1. monoclinic Au8Fe3 in C2/m: DFT (r2SCAN) formation energy per atom 0.07 eV per atom
2. monoclinic Ag2Au6Mn in C2/m: DFT (r2SCAN) smallest first-neighbour distance of silver 2.878 Å, maximum distance from Ag to its first-shell neighbors 2.953 Å
3. Eu2Zn2GeSn in P-6m2: HSE12s (remark: doubtful: it relaxed to a cell whose proportions differ from the given one's by over 8%) lowest ω_opt(Γ) (< 0 if imaginary) 57.80 cm^-1
4. tetragonal NiPt5Fe4 in P4/mmm, at 1.5 GPa: EAM (force field) average volume per atom 12.7 A^3/atom
5. Ag5Al6 in Immm, at 6 GPa: MS0 electronic density of states near the Fermi level (within about 0.4 eV) 0.285 states/eV per atom
6. tetragonal InAlCuAgTe4 in I-4: DFT (r2SCAN) average volume per atom 30.4 A^3/atom
7. monoclinic AgC5N6H3 in P21/c, +2.4% uniaxial strain along [001]: DFT-PBEsol lowest ω_opt(Γ) (< 0 if imaginary) 21.82 cm^-1, mean electronic dielectric constant ε∞ 3.882, orientationally averaged refractive index in the long-wavelength limit 1.970
8. rhombohedral ZnNi2RuSc4 in R-3m: DFT (r2SCAN) average volume per atom 16.5 A^3/atom
9. monoclinic Ga2ZnCu2S5 in Cm: DFT (r2SCAN) electron effective mass m* 0.18 mₑ
10. Pu2C3-type Y2C3, -1% uniaxial strain along [110]: DFT-PBEsol average volume per atom 13.4 A^3/atom
11. tetragonal In4YLa3 in P4/mmm: hybrid DFT (HSE06) (remark: doubtful: it includes the strain energy of another functional's geometry) formation energy per atom -0.63 eV per atom
12. D03 Fe3Ge, +1.5% uniaxial strain along [111], other dimensions held: MACE-MPA-0 (machine-learned potential) strain energy 2.750 meV/atom, uniaxial normal stress (compression negative) 4.789 GPa
13. monoclinic C10H6Al2F4N4 in C2/m: rVV10 compression modulus 14 GPa
14. LiScSeTe in R3m: hybrid DFT (HSE06) calculated direct band gap 2.514 eV
15. face-centered cubic Ar: rVV10 compression modulus 5 GPa [experiment: bulk modulus 2.7 GPa (fcc)]
16. monoclinic In3YLa2S6 in C2/m, +0.75% biaxial strain in the (010) plane: DFT (r2SCAN) average volume per atom 28.2 A^3/atom
17. MgCu2F12 in P-4m2, at 0.5 GPa: r2SCAN+rVV10 calculated bandgap energy 0.45 eV
18. Cu2NiSn in R3m, at 10 GPa: DFT-PBEsol electronic density of states near the Fermi level (within about 0.2 eV) 0.389 states/eV per atom
19. tetragonal Na2BeGeO4 in I-4: SevenNet-0 (machine-learned potential) GH 39.30 GPa, polycrystalline Young's modulus (Hill) 101.2 GPa, C11 162.4 GPa, C12 47.44 GPa, C13 64.70 GPa, C33 77.54 GPa
20. Mg2ZrCu in P4/mmm: TM (remark: doubtful: it includes the strain energy of another functional's geometry) formation energy per atom 0.04 eV per atom
21. HgSbP in R3m, on the lattice of HgAsP: PBEsol+D3(BJ) electronic density of states near the Fermi level (within about 0.2 eV) 0.335 states/eV per atom, Fermi velocity averaged over the Fermi surface 4.852 10⁵ m/s
22. hexagonal SrO in P63/mmc, +2% biaxial strain in the (11-20) plane, other dimensions held: DFT (r2SCAN) calculated bandgap energy 3.47 eV [experiment: unstrained SrO (Fm-3m): band gap 5.7 eV]
23. tetragonal C4H12Cl2CoN20 in P4nc, at 4 GPa: hybrid DFT (HSE06) lowest ω_opt(Γ) (< 0 if imaginary) 63.48 cm^-1
24. tetragonal Rb2SbSeCl5 in I4mm, +3.38% shear strain between [110] and [001]: DFT (LDA) strain energy 0.413 meV/atom, shear stress 0.364 GPa
25. tetragonal InAlPt in P4/nmm, +1.5% uniaxial strain along [100]: DFT-PBEsol average volume per atom 19.3 A^3/atom
26. O in P42/mnm, at 4 GPa: r2SCAN+D3(BJ) photon energy at which the absorption coefficient reaches 10 μm⁻¹ 6.077 eV, R at 589 nm 4.349 %, index of refraction at 589 nm 1.527, extinction coefficient k at 589 nm 0.000, index of refraction at 193 nm 2.052, extinction coefficient k at 193 nm 0.574 [experiment: O2 (solid) at ambient pressure: refractive index 1.25 (4 K)]
27. tetragonal Ba4PTe2Br in I4/mmm: PET-OMAD-S+D3(BJ) (machine-learned potential) (remark: without LO-TO splitting) highest phonon wavenumber at q = 0 (without LO–TO splitting) 217 cm^-1
28. Rb2AuTlF6 in Fm-3m, on the lattice of Rb2AgTlF6: DFT (r2SCAN) (remark: doubtful) average Au-site bond length (6 nearest neighbors) 2.318 Å
29. Ba5YO6 in C2/m: MACE-MPA-0 (machine-learned potential) GH 28.15 GPa, polycrystalline Young's modulus (Hill) 72.71 GPa, Hill-averaged Poisson ratio 0.291, aggregate compressional wave velocity VP 4.064 km s⁻¹, polycrystalline shear wave velocity 2.205 km s⁻¹, Debye temperature (elastic) 266.2 K
30. B2 IrAl in Pm-3m, at 12 GPa: DFT (r2SCAN) electronic density of states near the Fermi level (within about 0.2 eV) 0.217 states/eV per atom, Fermi velocity averaged over the Fermi surface 5.075 10⁵ m/s
31. trigonal Pt2TeSe6 in P-31m: AM05 calculated bandgap energy 0.00 eV
32. tetragonal NbHf2CrN4 in I-4m2: PBEsol+DMFT calculated bandgap energy 0.00 eV